First-principles data

Compound; Symmetry; System; Functional; Remark; Result; measured
C1 Ge3; P6̄m2; -; GFN1-xTB (tight binding); -; bulk modulus 76 GPa; -
Se1 Te1 Ti1; -; 2D sheet, with the lattice vectors of ZrSeTe; optB88-vdW; doubtful: the gap is so narrow that the bands may be crossed or inverted; theoretical smallest direct gap 0.283 eV; -
C4 Pb1 Si3; Cm; -; DFT-PBE; doubtful: it includes the strain energy of another functional's geometry; formation energy 0.34 eV/atom; -
Janus SnSSe; -; -; DFT (LDA); -; formation energy -0.42 eV/atom; -
Mg1 O5 Zn4; R3m; +1% (101̄0) biaxial strain; rigid-ion Morse (force field); -; "energy relative to the unstrained cell 1.280 meV/atom; mean in-plane stress, positive in tension 1.741 GPa"; -
La1 O3 Y1; P3m1; at 5 GPa; PET-OMat-S (machine-learned potential); -; lowest optical phonon at the zone centre (negative if imaginary) 119.4 cm⁻¹; -
Ni2 Pd1 Si4 Zr1; Pm; +4.5% (001) biaxial strain; DFT (r2SCAN); -; volume 14.5 Å³/atom; -
S1 Se1 Zn2; Amm2; with the lattice vectors of Sn₂SSe; rev-vdW-DF2; -; "mean distance to the nearest neighbour 2.340 Å; mean distance from the Zn site to its first shell of neighbours 2.765 Å"; -
Ti2GaAl; Cmmm; -; DFT-PBE; -; formation energy -0.43 eV/atom; -
orthorhombic MgGeN2; Pna21; -; PBE+D3(BJ); -; volume 12.0 Å³/atom; -
Ni2 Pt1 Ru1 Si4; Pm; under uniaxial strain of +3% in the [100] direction; PET-MAD-S 1.6 (machine-learned potential); -; volume 13.2 Å³/atom; -
Al4 N1 P3; P4̄3m; -; DFT-PBEsol; -; bulk modulus 104 GPa; -
trigonal Se; P3221; +0.8% biaxial strain in the (0001) plane; PET-MAD-S 1.6+D3(BJ) (machine-learned potential); "doubtful: it relaxed to a cell whose proportions differ from the given one's by over 8%; without LO-TO splitting"; highest zone-center phonon frequency 222 cm-1; unstrained Se (trigonal, P3121): highest zone-centre phonon = 233 cm⁻¹ (vibrational spectroscopy)
Ba2 O6 Ti1 Zr1; P4/mmm; +3% (100) biaxial strain; revTPSS; -; mean electron effective mass 0.62 m_e; -
Bi2 Sb2 Se1 Te5; -; 2D sheet, uniaxial strain εxx = +1.5%, x ∥ shortest lattice vector; DFT-PBEsol; -; transverse strain in the plane -0.394 %; -
Cd2 Ga2 O5; P3̄m1; -; HSE06@PBE; -; theoretical band gap 2.00 eV; -
BaCaF2Cl2; P4mm; -; PBE+D3; -; mean electron effective mass 0.61 m_e; -
Ge1 Si1; Pmma; -2% (010) biaxial strain; AM05; -; volume 20.9 Å³/atom; -
ilmenite-type MnGeO3; R-3; -; PBE+U; -; largest spin moment on one atom 4.591 μB; ordered moment = 4.6 μB (for Mn, 4.2 K, time-of-flight neutron powder diffraction)
Ni5AuZn6; Pmmm; +2% biaxial strain in the (100) plane; DFT-PBEsol; -; "lattice constant a 3.283 Å; lattice constant b 5.462 Å; lattice constant c 8.197 Å; density 9.972 g/cm³; mean distance to the nearest neighbour 2.505 Å; shortest distance from Zn to its first shell of neighbours 2.473 Å"; -
Al8 Ca1 Y1; Cmmm; +2.4% [010] uniaxial strain, lateral dimensions fixed; DFT-PBE; -; "mean distance to the nearest neighbour 2.747 Å; shortest distance from Y to its first shell of neighbours 3.247 Å; longest distance from Y to its first shell of neighbours 3.613 Å"; -
Mn1 Nb1 O4; Cmmm; -; DFT (r2SCAN); not the ground state; largest spin moment on one atom 3.674 μB; -
Hf1 Mo1 N2; P3̄m1; +1.6% (112̄0) biaxial strain; revTPSS; -; "density of states within about 0.2 eV of the Fermi level 0.274 states/eV per atom; mean Fermi velocity 3.581 10⁵ m/s"; -
In2 N1 O1 Ti4; P3̄m1; -; MACE-MPA-0 (machine-learned potential); -; formation energy -1.25 eV/atom; -